{"compound": "Si2GeSn", "space_group": "Cm, monoclinic", "system": "-0.5% [100] uniaxial strain", "method": "MACE-MPA-0 (machine-learned potential)", "cell volume per atom [Å3/atom]": 24.2}
{"compound": "AgAuMg2", "space_group": "Fm-3m, cubic", "system": "(111) biaxial strain, ε = +1.5%", "method": "DFT-LDA", "cell volume per atom [Å3/atom]": 17.0}
{"compound": "AlScO3", "space_group": "R32, rhombohedral", "system": "at 8 GPa", "method": "GGA-PBEsol", "cell volume per atom [Å3/atom]": 9.7, "expt.": "AlScO3 (Pnma) at ambient pressure: volume = 9.30 Å³/atom (diffraction)"}
{"compound": "Al5Ga3N8", "space_group": "P3m1, trigonal", "system": "P3m1 ordering, 38% unlike pairs", "method": "SevenNet-0 (machine-learned potential)", "energy difference ΔE with respect to the P3m1 arrangement having 25% dissimilar-atom pairs [meV per atom]": -1.264}
{"compound": "Cu4Co4YLaAs4", "space_group": "Pm, monoclinic", "method": "GGA-PBE", "remark": "doubtful: it includes the strain energy of another functional's geometry", "E_f [eV atom⁻¹]": -0.37}
{"compound": "IrLaNaO4", "space_group": "I4mm, tetragonal", "method": "SevenNet-l3i5 (machine-learned potential)", "remark": "without LO-TO splitting", "highest phonon wavenumber at q = 0 (without LO–TO splitting) [cm-1]": 618}
{"compound": "MnS2", "space_group": "Fd-3m, cubic", "method": "r²SCAN", "remark": "doubtful: it includes the strain energy of another functional's geometry", "total energy with respect to the pyrite-type structure [meV per atom]": -236.5}
{"compound": "CaMnF4", "space_group": "I4/mcm", "method": "HSE", "largest local magnetic moment (spin contribution) [μ_B]": 4.250}
{"compound": "Ti2ZrPb3O9", "space_group": "Pm, monoclinic", "method": "revPBE", "remark": "doubtful", "hole effective mass m_h* harmonically averaged over directions [m_e]": 0.531}
{"compound": "HgFeAl4Se8", "space_group": "F-43m", "system": "+2.25% biaxial strain in the (001) plane", "method": "GGA-PBEsol", "net spin moment [μ_B/atom]": 0.29}
{"compound": "Sc3GaN4", "space_group": "P-43m, cubic", "system": "lattice parameters set to GaY3N4 values", "method": "HSE", "calculated E_gap [eV]": 2.56}
{"compound": "Zr2HfGeO8", "space_group": "C222, orthorhombic", "method": "GGA-PBE", "calculated E_gap [eV]": 3.79}
{"compound": "Hf9Cr4P", "space_group": "P63/mmc", "method": "GGA-PBE", "cell volume per atom [Å3/atom]": 18.5}
{"compound": "NiMnAl2", "space_group": "P4/mmm, tetragonal", "system": "(100)-plane biaxial strain: -4.5%, cell clamped out of plane", "method": "GGA-PBE", "mean nearest-neighbour (NN) spacing [Å]": 2.451, "minimum first-shell distance around Mn [Å]": 2.508, "longest Mn–X distance (X = first-shell neighbor) [Å]": 2.801}
{"compound": "Na", "space_group": "Im-3m", "method": "PBEsol+SOC", "cell volume per atom [Å3/atom]": 35.8, "expt.": "volume = 39.49 Å³/atom (293 K, diffraction)"}
{"compound": "rock-salt GeC", "space_group": "Fm-3m", "method": "PBEsol+D3(BJ)", "cell volume per atom [Å3/atom]": 10.0}
{"compound": "SnSi2Ge3", "space_group": "I-4m2, tetragonal", "method": "GFN1-xTB (tight binding)", "remark": "without LO-TO splitting", "highest phonon wavenumber at q = 0 (without LO–TO splitting) [cm-1]": 341}
{"compound": "tetragonal FeTe", "space_group": "P4/nmm", "method": "HSE", "largest local magnetic moment (spin contribution) [μ_B]": 3.185, "expt.": "ordered moment = 2.3 μB (for Fe, approximate)"}
{"compound": "NbNaO3", "space_group": "R3c, rhombohedral", "method": "HSE06@PBE", "calculated E_gap [eV]": 4.69, "expt.": "NbNaO3 (perovskite, Pbcm): band gap = 3.3 eV"}
{"compound": "WHfO5", "space_group": "Cm, monoclinic", "system": "(100) biaxial strain, ε = +1%", "method": "GGA-PBE", "calculated E_g^dir [eV]": 0.961}
{"compound": "tetragonal ZrO2", "system": "+2.4% [001] uniaxial strain", "method": "rigid-ion Morse (force field)", "remark": "doubtful: this method may have relaxed the cell to another structure than the given one; without LO-TO splitting", "highest phonon wavenumber at q = 0 (without LO–TO splitting) [cm-1]": 719, "expt.": "unstrained ZrO2 (tetragonal, P42/nmc): highest zone-centre phonon = 648 cm⁻¹ (powder, Raman spectroscopy)"}
{"compound": "Al8C3Sn3", "space_group": "C2/m", "method": "r²SCAN", "remark": "doubtful: it includes the strain energy of another functional's geometry", "E_f [eV atom⁻¹]": 0.21}
{"compound": "Ba2STe", "space_group": "R-3m, rhombohedral", "system": "(0001) biaxial strain, ε = -0.75%", "method": "revTPSS", "calculated E_gap [eV]": 1.60}
{"compound": "Al4Te2SeS", "space_group": "P3m1, trigonal", "method": "PBE+D3(BJ)", "E_f [eV atom⁻¹]": -0.48}